First-principles data

rhombohedral LiVF₃ (R3̄) by PBE+U -> net moment 0.0 μB/atom
orthorhombic K₄NaAgCl₆ (Cmmm), +1.12% shear deformation between [010] and [001] by GGA-PBE -> energy relative to the unstrained cell 0.079 meV/atom, shear stress 0.079 GPa
monoclinic MgCdZn₄O₆ (P2/m), -1.6% equibiaxial strain in (001) by r²SCAN -> longest distance from Mg to its first shell of neighbours 2.179 Å
rhombohedral ordered MgSn₀.₅Ge₀.₅O₃ (R3) by HSEsol -> calculated band gap 4.3 eV
TaAl3 (Cmmm) by r²SCAN -> density 6.731 g/cm³, mean distance to the nearest neighbour 2.726 Å, lattice constant a 5.452 Å, lattice constant b 8.308 Å, lattice constant c 2.853 Å, mean distance from the Ta site to its 12 nearest neighbours 2.840 Å; vs lab value: TaAl3 (I4/mmm): density = 7.02 g/cm³ (given as specific gravity)
Mn5Ga3Al2 (C2/m), spins ferromagnetic by GGA-PBEsol (remark: doubtful: it includes the strain energy of another functional's geometry) -> energy of formation -0.2 eV/atom
rhombohedral Ag₂Mg₂CO (R3m) by GGA-PBEsol -> energy of formation -0.2 eV/atom
orthorhombic HfO₂ (Pnma), lattice fixed to that of TiO₂ by GGA-PBE -> static permittivity 7; vs lab value: unstrained HfO2 (phase not stated): static permittivity = 25 (bulk value)
rhombohedral ordered In₀.₇₅Ga₀.₂₅As₀.₅Sb₀.₅ (R3m), uniaxially strained by +1% along [112̄0], zero transverse strain by GGA-PBE -> energy relative to the unstrained cell 0.675 meV/atom, uniaxial stress, positive in tension 0.744 GPa
bcc Nb, at p = 16 GPa by EAM (force field) -> volume 17 Å³/atom; vs lab value: Nb (Im-3m) at ambient pressure: volume = 18.56 Å³/atom (diffraction)
tetragonal Pb₃S₂Se (I4/mmm), +2.4% equibiaxial strain in (001) by GGA-PBE -> hole mass (harmonic mean over directions) 0.166 m_e, energy relative to the unstrained cell 11.76 meV/atom, mean in-plane stress, positive in tension 2.680 GPa
tetragonal W₇Nb (P4̄m2), uniaxially strained by +1.6% along [100], zero transverse strain by LDA (remark: doubtful) -> density of states within about 0.2 eV of the Fermi level 0.459 states/eV per atom